- VIr2Zn (P4/mmm), (110) surface, 3.9 Å film: r2SCAN average nearest-neighbor distance 2.543 angstrom, extent of the slab's atomic coordinates along the surface normal 2.077 angstrom, shortest interatomic distance 2.477 angstrom
- alpha-Mg2C3 (001), 7.4 Å thick layer: r2SCAN electron affinity 2.39 eV
- Rh5Sn (Cmmm), (010) surface, 17.4 Å film: PBEsol E_vac − EF 5.04 eV
- Nb15Rh (Pm-3m, cubic): r²SCAN+SOC near-Fermi-level density of states (DOS, window half-width ≈ 0.4 eV) 1.123 states/eV per atom
- Ga2TeS, neutral Ga-on-S antisite in a sheet, 48-atom cell: PBEsol (remark: doubtful) E_vac − EF 4.96 eV
- SrHN (110) (I4mm, tetragonal), 15.9 Å thick layer: PBEsol IP 2.40 eV
- SrOs2O6 (10-11) (P-31m, trigonal), 10.2 Å thick layer: vdW-DF (remark: doubtful: it includes the strain energy of another functional's geometry) γ_surf 0.85 J/m2
- AgAsS (Pnma, orthorhombic), bismuth substitutional on arsenic, 1-in-8 replacement: HSE06 ΔE_sub 0.20 eV
- Mg2Cd2SeTe3 (C2), neutral Mg vacancy (next to 1 Se and 3 Te), 32-atom cell: PBEsol (remark: doubtful: the moment doesn't fit the electron count, so bands are partly filled on this k-mesh) net μ_spin per cell 0.613 μB, maximum spin magnetic moment on a single atom 0.098 μB
- Ti2Ni2CuAl5 (P4/mbm), (100) surface, 8.7 Å film: HSE06 near-Fermi-level density of states (DOS, window half-width ≈ 0.2 eV) 0.424 states/eV per atom
- As2Te3, chlorine substitutional on tellurium (3-fold site) in a sheet, doped with 4.76% chlorine: optPBE-vdW (remark: doubtful) E_vac − EF 4.50 eV
- TaNi6In (P4/mmm), neutral In-on-Ta antisite, 32-atom cell, from the pure elements: PBEsol E_form 1.59 eV
- Nb4CrN5 (I4/m), (001) surface, 6.5 Å film: PBEsol net magnetization 0.22 Bohr magnetons per atom
- ordered InP0.5As0.375Sb0.125 (P3m1, trigonal), neutral antisite antimony on the phosphorus sublattice (site 3 of 4), pure-element reservoirs, 48-atom supercell: r2SCAN E_form 0.35 eV
- Pb2SnTeSe2 (Cm, monoclinic): HSE12 calculated Eg 0.71 eV
- TaNi2Te3, Pd substituting for Ni (9-fold site) in a sheet, 1 in 12: r2SCAN (remark: doubtful: the result may have an error that comes from the set-up or the analysis) E_vac − EF 4.66 eV
- Ti2Co3Ir2Pt (C2/m, monoclinic): HSE06 Debye temperature from elastic constants 493.8 K
- ordered AlP0.5As0.25Sb0.25 (11-20) (P3m1, trigonal), 8.0 Å thick layer: MACE-MPA-0 (machine-learned potential) γ_surf 0.54 J/m2
- alpha-La2W2O9, sulfur substitutional on oxygen (site 7 of 9), 1-in-18 replacement: PBEsol ΔE_sub 3.77 eV
- Fe8Co2Si (100) (C2/m, monoclinic), 6.9 Å thick layer: HSE06 near-Fermi-level density of states (DOS, window half-width ≈ 0.2 eV) 0.308 states/eV per atom, spin polarization near the Fermi level -35.14 %, maximum spin magnetic moment on a single atom 3.214 μB
- ordered In0.625Ga0.375As (P3m1, trigonal), neutral vacancy on the arsenic sublattice (next to 4 In), pure-element reservoirs, 32-atom supercell: PBEsol E_form 2.04 eV
- monoclinic Ga2S3 (Cc): r2SCAN a-axis lattice constant 11.26 angstrom, b-axis lattice constant 6.457 angstrom, cell length c 7.060 angstrom; vs lab value: a = 11.117 Å (monoclinic ordered metal-deficient zinc blende, Cc setting, powder XRD, on the paper's own axes)
- Zr2N2O (C2/m, monoclinic), neutral vacancy on the zirconium sublattice (5-fold site), pure-element reservoirs, 30-atom supercell: r2SCAN E_form 10.87 eV
- ScV2B6 (P6/mmm), neutral B interstitial, 27-atom cell: r2SCAN maximum host-atom displacement 0.349 angstrom